Calculated properties

When scheelite-type CaMoO4 (space group I41/a) (-0.8% biaxial strain in the (100) plane) is calculated with PBEsol, the cell volume per atom is 12.7 Å³/atom. Experiment gives unstrained CaMoO4 (I41/a) a volume of 12.98 Å³/atom (diffraction).
We ran r²SCAN on AuRb5O2Se (space group P4/mmm) and found that its cell volume per atom is 32.5 Å³/atom.
We ran CHGNet 0.3.0 (machine-learned potential) on CrW2TiN4 (space group P3m1) ((0001) in-plane biaxial strain of -1.2%) and found that its cell volume per atom is 9.6 Å³/atom.
When NbSb (space group P2_13) is calculated with r²SCAN, the cell volume per atom is 20.1 Å³/atom.
We ran r²SCAN+rVV10 on C3H20Cl2N2O5Pt (space group P-1) (at 1.5 GPa) and found that its cell volume per atom is 8.2 Å³/atom. Experimentally, C3H20Cl2N2O5Pt (P-1) at ambient pressure has a volume of 9.32 Å³/atom (150 K, diffraction).
When Ni2Pt4PdMnFe4 (space group P4mm) is calculated with HSE06, the cell volume per atom is 13.8 Å³/atom.
We ran PBEsol on InRhFeHf (space group F-43m) and found that its cell volume per atom is 15.4 Å³/atom.
We ran PBEsol on In5AsAlP7 (space group R3m) (-2% biaxial strain in the (0001) plane) and found that its cell volume per atom is 23.5 Å³/atom.